| crystal | symmetry | method | atomic volume [A^3/atom] | experiment |
|---|---|---|---|---|
| Bi3AlSb2O11 | Pc | r2SCAN meta-GGA | 12.5 | - |
| orthorhombic cesium peroxide | Immm, orthorhombic | r2SCAN meta-GGA | 26.3 | volume = 26.11 Å³/atom (diffraction) |
| Sr2OTe | P4/nmm | r²SCAN+rVV10 | 26.8 | - |
| monoclinic Mg3SeS2 | Cc, monoclinic | r2SCAN meta-GGA | 23.8 | - |
| In2TeS4 | I-4 | r²SCAN+rVV10 | 26.3 | - |
| Cs2Pt3S4 | Fmmm | r2SCAN meta-GGA | 27.4 | volume = 26.22 Å³/atom (diffraction) |
| chalcopyrite lithium gallium telluride | - | r2SCAN meta-GGA | 30.1 | - |
| Fe6Ga2N | P4/mmm | r2SCAN meta-GGA | 11.6 | - |
| Y2Si3O9 | P63/mcm | r²SCAN+rVV10 | 13.2 | - |
| triclinic Cu2Mg(PO4)2 | P-1, triclinic | r²SCAN+U | 10.8 | - |
| Tl2MnGeTe4 | I-42m | r²SCAN+rVV10 | 31.1 | volume = 30.70 Å³/atom (175 K, diffraction) |
| CuFeO3 | R-3 | r²SCAN+U+rVV10 | 9.7 | - |
| Sc4TaN5 | I4/m | r2SCAN meta-GGA | 11.1 | - |
| tetragonal Cr5GeB2 | I4/mcm, tetragonal | r2SCAN meta-GGA | 10.9 | - |
| monoclinic Bi2(SeO3)2(SeO4) | C2/c, monoclinic | HSE06 hybrid DFT | 15.6 | volume = 14.59 Å³/atom (173 K, diffraction) |
| orthorhombic Zn2SiO5 | Imm2, orthorhombic | r²SCAN+rVV10 | 13.4 | - |